Simulation summary

Nb2SSeTe2 (P3m1) | r2SCAN+rVV10 | volume: 24 Å³ per atom
Pt3HgIn2 (P4/mmm), biaxial ε_∥ = +4.5%, (001) plane | GGA-PBEsol | volume: 17 Å³ per atom
BaPtSi3 (I4mm) | WC | volume: 19 Å³ per atom
XeF3 (P21/c) | PET-MAD-S 1.6+D3(BJ) (machine-learned potential) | volume: 18 Å³ per atom
Ti3Cu4 (I4/mmm), -2.4% uniaxial strain along [001] | GGA-PBEsol | volume: 13 Å³ per atom [measured: unstrained Ti3Cu4 (I4/mmm): volume 13.86 Å³/atom (diffraction)]
1T-ZrTe2 (P-3m1) | r2SCAN+D3(BJ) | volume: 31 Å³ per atom
V3FeN (Cmcm) | GGA-PBEsol | volume: 11 Å³ per atom
Ir2Co5 (R-3m) | PET-OMat-S (machine-learned potential) | volume: 12 Å³ per atom
layered perovskite strontium orthotitanate, biaxial ε_∥ = +1%, (001) plane | GGA-PBEsol | volume: 14 Å³ per atom [measured: unstrained Sr2TiO4 (I4/mmm): volume 13.58 Å³/atom (diffraction)]
Cd4AgAl3 (P4/mmm) | r2SCAN+SOC | volume: 19 Å³ per atom
CoCu (P-3m1), 10 GPa | PET-OMat-S (machine-learned potential) | volume: 11 Å³ per atom
carbon tetraiodide (CI4) (Fdd2) | rev-vdW-DF2 | volume: 38 Å³ per atom
Cu2AgSb (P4/mmm) | PET-OMat-S (machine-learned potential) | volume: 16 Å³ per atom
NbOBrI2 (C2/m), 4 GPa | SevenNet-l3i5+D3(BJ) (machine-learned potential) | volume: 25 Å³ per atom
Tl2SnCl6 (Fm-3m), -0.75% biaxial strain in the (001) plane | GGA-PBEsol | volume: 26 Å³ per atom [measured: unstrained Tl2SnCl6 (Fm-3m): volume 27.53 Å³/atom (diffraction)]
Mo2ZnN (P63/mmc) | GGA-PBEsol | volume: 12 Å³ per atom
Sr2BiSbO4BrCl (Pm), 8 GPa | r²SCAN | volume: 19 Å³ per atom
Pd2AgCu3 (P4/mmm) | MACE-MPA-0 (machine-learned potential) | volume: 14 Å³ per atom
CdCr2GeO6 (R3) | SevenNet-0 (machine-learned potential) | volume: 11 Å³ per atom
strontium oxide (SrO) (Pm-3m), 10 GPa | MACE-MPA-0+D3(BJ) (machine-learned potential) | volume: 14 Å³ per atom [measured: SrO (Fm-3m) at ambient pressure: volume 14.99 Å³/atom (diffraction)]
Ce4Pt3AuIn2 (Amm2) | GGA-PBEsol | volume: 23 Å³ per atom
Hf3Cr2In3 (Immm), spins alternating (001) planes | GGA-PBEsol | volume: 19 Å³ per atom
Ba2Pd2Al (Fdd2) | rev-vdW-DF2 | volume: 27 Å³ per atom
C5N4 (R3c), at 1 GPa | r2SCAN+D3(BJ) | volume: 13 Å³ per atom
CdZn5S5Se (P3m1) | r²SCAN | volume: 21 Å³ per atom
Mg2PbHg4Te7 (R3m) | GGA-PBEsol | volume: 36 Å³ per atom
ScPdGa (Pnma) | SCAN+rVV10 | volume: 17 Å³ per atom
Na3VTe4 (R3m), at 3 GPa | BEEF-vdW | volume: 28 Å³ per atom
NaMg2InSe4 (Aem2) | r²SCAN | volume: 28 Å³ per atom
Ba5Ga5Sn (P-6m2), +1.2% biaxial strain in the (0001) plane | GGA-PBEsol | volume: 31 Å³ per atom
HfTiGe2O8 (I-4), biaxial ε_∥ = -0.8%, (001) plane | GGA-PBEsol | volume: 10 Å³ per atom
WIn2OF5 (I4mm) | PET-OMat-S (machine-learned potential) | volume: 21 Å³ per atom